crystal	symmetry	case	functional	remark	result	expt.
In6As5Sb	Pm	+4.5% shear strain between [010] and [100]	PBE0	doubtful: the step to a band edge, which was taken from another method's bands, may not hold here	calculated band gap 0.39 eV	-
Cu2Mn2AsSb	P4mm	-	PET-OMat-S (machine-learned potential)	not the ground state	lowest q = 0 optical phonon frequency ν_opt (minus sign if imaginary) 93.40 1/cm	-
magnesium titanate	P4mm, no. 99	-	PBEsol	-	volume per atom 12.2 A^3/atom	MgTiO3 (R-3): volume = 10.26 Å³/atom (diffraction)
Pd₂Ge	P6₃/mmc, no. 194	-	WC	-	calculated band gap 0.00 eV	-
Mo₃CrN₄	P3̄m1, no. 164	under uniaxial strain of +1.6% in the [11̄00] direction	r2SCAN	-	density of states N(E) averaged over approximately E_F ± 0.2 eV 0.570 states/eV per atom; ΔE vs. the undeformed cell 3.766 meV/atom; σ (uniaxial, tension positive) 7.638 GPa	-
Zn2SSe	P3m1	-	PW91	doubtful: it includes the strain energy of another functional's geometry	enthalpy of formation -0.76 eV per atom	-
Fe₅Co₆Pt	Pmmm, no. 47	-	PET-OMat-S (machine-learned potential)	-	volume per atom 11.8 A^3/atom	-
B₂NP	Pmm2, no. 25	at 0.5 gigapascals	PBE+D3(BJ)	-	cell parameter a 2.823 Å; length of lattice vector b 6.639 Å; c-axis length 5.029 Å; mass per unit volume 2.347 g/cc; mean NN distance 1.556 Å; shortest bond length from B to its first coordination sphere 1.448 Å	-
CdZnSSe	P3m1	-	PBEsol	-	CBM effective mass 0.09 m0	-
ordered CdSe₀.₅Te₀.₅	P3m1, no. 156	+0.8% equibiaxial strain in (0001)	PBE+D3	-	volume per atom 32.4 A^3/atom	-
CoPd₃GeSi₃	Pm, no. 6	+2% biaxial strain in (001), no Poisson relaxation	PBEsol	-	mean NN distance 2.390 Å; shortest bond length from Ge to its first coordination sphere 2.408 Å; first-shell Ge bond distance (max.) 2.580 Å	-
WTeMo₂O₁₂	Cm, no. 8	-1.5% equibiaxial strain in (001)	optB88-vdW	-	ΔE vs. the undeformed cell 6.933 meV/atom; half-trace of the in-plane stress tensor (compression negative) -5.311 GPa	-
ordered Al₀.₅In₀.₅GaS₃	R3, no. 146	+2.4% equibiaxial strain in (0001)	PBEsol	-	relative change in the (0001) interplanar spacing -1.796 %	-
TaMoSe₄	-	2D form, uniaxial ΔL/L_0 = -1% along the in-plane direction orthogonal to a shortest lattice vector	r2SCAN	-	E_vac − E_F 5.60 eV	-
GaAl₂AsSb₂	P3m1, no. 156	-0.75% equibiaxial strain in (0001)	PBE	without LO-TO splitting	ω_max(Γ) 344 1/cm	-
CsLiCu2Cl6	I-4m2	at 1.5 GPa	vdW-DF-cx	doubtful	volume per atom 21.8 A^3/atom	-